CdHgTe2 (P-6m2) was studied in DFT (PBE) (remark: doubtful), where its density of states within about 0.2 eV of the Fermi energy equals 0.227 states/eV per atom.
Pb2FeTeO6 (Fm-3m) was studied in DFT (PBE) (remark: doubtful), where its density of states within about 0.2 eV of the Fermi energy equals 0.171 states/eV per atom and its spin polarization ratio near the Fermi energy equals -83.10 %.
Within DFT (PBEsol), MnFe3 (P-6m2) is found to have a density of states within about 0.2 eV of the Fermi energy of 1.179 states/eV per atom and a mean Fermi velocity ⟨vF⟩ of 3.227 10⁵ m/s.
PtPdAu6 (P4/mmm) (+1.2% biaxial strain in the (001) plane) was studied in DFT (PBE), where its density of states within about 0.2 eV of the Fermi energy equals 0.421 states/eV per atom and its avg. in-plane stress (+ = tension) equals 0.511 GPa.
Cu3Au-type Pt3In was studied in DFT (PBE), where its density of states within about 0.2 eV of the Fermi energy equals 0.778 states/eV per atom, its mean Fermi velocity ⟨vF⟩ equals 3.843 10⁵ m/s, its isotropic shear modulus μ (Hill approximation) equals 64.53 GPa, its modulus of elasticity (Hill average) equals 174.5 GPa, its C11 equals 257.1 GPa and its C12 equals 166.6 GPa.
InAl2BSb4 (P3m1) was studied in DFT-LDA, where its density of states within about 0.2 eV of the Fermi energy equals 0.091 states/eV per atom.
CoV2 (Fm-3m) was studied in SCAN, where its density of states within about 0.2 eV of the Fermi energy equals 1.554 states/eV per atom and its mean Fermi velocity ⟨vF⟩ equals 2.576 10⁵ m/s.
Mn4SnN4 (P-43m) (fixed Cu4SnN4 cell) was studied in DFT (PBEsol) (remark: doubtful), where its density of states within about 0.2 eV of the Fermi energy equals 0.657 states/eV per atom, its spin polarization ratio near the Fermi energy equals 30.65 % and its largest local magnetic moment (spin contribution) equals 2.555 Bohr magnetons.
SnSi7 (P3m1) (fixed GeSi7 cell) was studied in r2SCAN meta-GGA, where its density of states within about 0.2 eV of the Fermi energy equals 0.078 states/eV per atom.
BiRuO3 (R3c) (biaxial ε∥ = -1%, (11-20) plane) was studied in DFT (PBE), where its density of states within about 0.2 eV of the Fermi energy equals 0.603 states/eV per atom.
Within DFT (PBEsol), epsilon-TiH2 (I4/mmm) is found to have a density of states within about 0.2 eV of the Fermi energy of 0.428 states/eV per atom, a mean Fermi velocity ⟨vF⟩ of 2.169 10⁵ m/s, a polarization-averaged intraband plasma energy of 3.045 eV, an intraband plasma frequency ωp (E ∥ ab) of 2.995 eV, a Drude plasma energy ħω_p along the c axis of 3.143 eV and a ρ × λ (directional average) of 15.09 10⁻¹⁶ Ω m².
Within r2SCAN meta-GGA, B2 AuZn (Pm-3m) is found to have a density of states within about 0.2 eV of the Fermi energy of 0.224 states/eV per atom, a mean Fermi velocity ⟨vF⟩ of 15.51 10⁵ m/s, an isotropic shear modulus μ (Hill approximation) of 22.84 GPa, a modulus of elasticity (Hill average) of 64.89 GPa, a C11 of 143.8 GPa and a C12 of 132.4 GPa. When it is measured, the C11 is 147.4 GPa (single crystal, experiment) and the C12 is 133.9 GPa (single crystal, experiment).
MgCoO2 (P4/mmm) was studied in DFT (PBEsol), where its density of states within about 0.2 eV of the Fermi energy equals 0.709 states/eV per atom, its mean Fermi velocity ⟨vF⟩ equals 2.634 10⁵ m/s, its spin polarization ratio near the Fermi energy equals -73.63 % and its largest local magnetic moment (spin contribution) equals 1.365 Bohr magnetons.
Within SCAN, CoPt2NiSi2 (R3m) is found to have a density of states within about 0.2 eV of the Fermi energy of 0.599 states/eV per atom.
Within AM05, CuCd (Pm-3m) is found to have a density of states within about 0.2 eV of the Fermi energy of 0.257 states/eV per atom and a mean Fermi velocity ⟨vF⟩ of 13.98 10⁵ m/s.
Within DFT (PBE), Mn2PBr (R3m) (remark: not the ground state) is found to have a density of states within about 0.2 eV of the Fermi energy of 0.735 states/eV per atom, a mean Fermi velocity ⟨vF⟩ of 1.857 10⁵ m/s, a spin polarization ratio near the Fermi energy of -64.89 % and a largest local magnetic moment (spin contribution) of 4.216 Bohr magnetons.
Au3Ag2Sn (C2/m) (fixed Au3In2Sn cell) was studied in WC (remark: doubtful), where its density of states within about 0.2 eV of the Fermi energy equals 0.303 states/eV per atom.
WTi3Si3Ge (Pm) was studied in r2SCAN meta-GGA, where its density of states within about 0.2 eV of the Fermi energy equals 0.450 states/eV per atom.
Ti4Cr2AlSn (R-3m) was studied in DFT (PBEsol), where its density of states within about 0.2 eV of the Fermi energy equals 0.538 states/eV per atom.
Li2FeNiO4 (I-4m2) (biaxial ε∥ = +0.8%, (110) plane) was studied in DFT (PBEsol), where its density of states within about 0.2 eV of the Fermi energy equals 0.594 states/eV per atom, its spin polarization ratio near the Fermi energy equals -46.46 %, its largest local magnetic moment (spin contribution) equals 2.823 Bohr magnetons, its total energy per atom referenced to zero strain equals 0.511 meV/atom and its avg. in-plane stress (+ = tension) equals 1.947 GPa.
KAgWCl6 (F-43m) was studied in DFT (PBEsol), where its density of states within about 0.2 eV of the Fermi energy equals 0.784 states/eV per atom.
Within revPBE, Ag4CuAl5 (P-6m2) (uniaxially strained by -2.25% along [0001]) is found to have a density of states within about 0.2 eV of the Fermi energy of 0.284 states/eV per atom and a stress along the uniaxial loading direction (positive for tension) of -3.830 GPa.
RhCuCd4 (I422) (fixed RhAuCd4 cell) was studied in DFT (PBEsol) (remark: doubtful: the k-mesh, or the interpolation on it, may be too coarse), where its density of states within about 0.2 eV of the Fermi energy equals 0.167 states/eV per atom.
Within PBE+D3(BJ), Ga2Te3 (R-3m) is found to have a density of states within about 0.2 eV of the Fermi energy of 0.334 states/eV per atom.
NbWSe2Te2 (P3m1) was studied in r²SCAN+rVV10, where its density of states within about 0.2 eV of the Fermi energy equals 0.516 states/eV per atom.
Within DFT (PBE), Sr2TiMnTe6 (P-3m1) is found to have a density of states within about 0.2 eV of the Fermi energy of 0.609 states/eV per atom, a spin polarization ratio near the Fermi energy of 18.48 % and a largest local magnetic moment (spin contribution) of 3.428 Bohr magnetons.
Within DFT-LDA, NbTi3Si2Ge2 (Pmmm) (P = 5 GPa) is found to have a density of states within about 0.2 eV of the Fermi energy of 0.597 states/eV per atom.
Within r2SCAN meta-GGA, Ni6GaAl (P4/mmm) (P = 3 GPa) is found to have a density of states within about 0.2 eV of the Fermi energy of 0.574 states/eV per atom, a spin polarization ratio near the Fermi energy of -62.09 % and a largest local magnetic moment (spin contribution) of 0.333 Bohr magnetons.
Within DFT (PBEsol), ZrCuHg2 (F-43m) ((001) in-plane biaxial strain of +3%, no out-of-plane cell relaxation) is found to have a density of states within about 0.2 eV of the Fermi energy of 0.432 states/eV per atom, a mean Fermi velocity ⟨vF⟩ of 5.498 10⁵ m/s and a total energy per atom referenced to zero strain of 23.01 meV/atom.
Sn3Ge7 (R3m) (+1.5% biaxial strain in the (0001) plane) was studied in DFT (PBE), where its density of states within about 0.2 eV of the Fermi energy equals 0.122 states/eV per atom, its total energy per atom referenced to zero strain equals 3.814 meV/atom and its avg. in-plane stress (+ = tension) equals 1.500 GPa.
TiPdZn2 (P4/mmm) (biaxial ε∥ = +1.6%, (100) plane) was studied in DFT (PBEsol), where its density of states within about 0.2 eV of the Fermi energy equals 0.834 states/eV per atom, its mean Fermi velocity ⟨vF⟩ equals 3.478 10⁵ m/s, its total energy per atom referenced to zero strain equals 1.806 meV/atom and its avg. in-plane stress (+ = tension) equals 1.222 GPa.
Nb2TaCN2 (P3m1) was studied in DFT (PBE), where its density of states within about 0.2 eV of the Fermi energy equals 0.404 states/eV per atom.